First-principles data

WC run on rhombohedral Ca3SeO6 [R-3] finished: volume = 12.4 Å³/atom
r²SCAN+D3(BJ) run on trigonal S [P3221], +1.5% (11-20) biaxial strain finished: volume = 24.3 Å³/atom; vs measured: unstrained S (Fddd): volume = 26.15 Å³/atom (293 K, diffraction)
PET-OMat-S (machine-learned potential) run on rhombohedral PbZn4Te5 [R-3m], at 4 GPa finished: volume = 24.4 Å³/atom
DFT-r2SCAN run on Zr3WN6 [Cmc21] finished: volume = 12.5 Å³/atom
DFT-PBEsol run on orthorhombic MgLi5Mn3Ni3 [Imm2] finished: volume = 12.8 Å³/atom
PET-MAD-S 1.6 (machine-learned potential) run on B1 YSe finished: volume = 23.9 Å³/atom; vs measured: volume = 23.19 Å³/atom (diffraction)
PET-MAD-S 1.6 (machine-learned potential) run on Y2RePt3Si4 [P-4m2], +4.5% biaxial strain in the (001) plane finished: volume = 17.8 Å³/atom
DFT-r2SCAN run on ZrIrGa5 [P4/mmm], -2% biaxial strain in the (001) plane finished: volume = 16.6 Å³/atom
PET-OMat-S (machine-learned potential) run on WV3O8 [Cmmm] finished: volume = 11.0 Å³/atom
DFT-PBEsol run on monoclinic Mg3Pb3Cu4In4 [C2/m], C2/m ordered phase, 100% dissimilar pairs finished: volume = 20.7 Å³/atom
DFT-r2SCAN run on trigonal NaAgBaMnV2O8 [P3m1] finished: volume = 13.9 Å³/atom
DFT (LDA) run on trigonal ZrSn3Se8 [P-3m1] finished: volume = 24.7 Å³/atom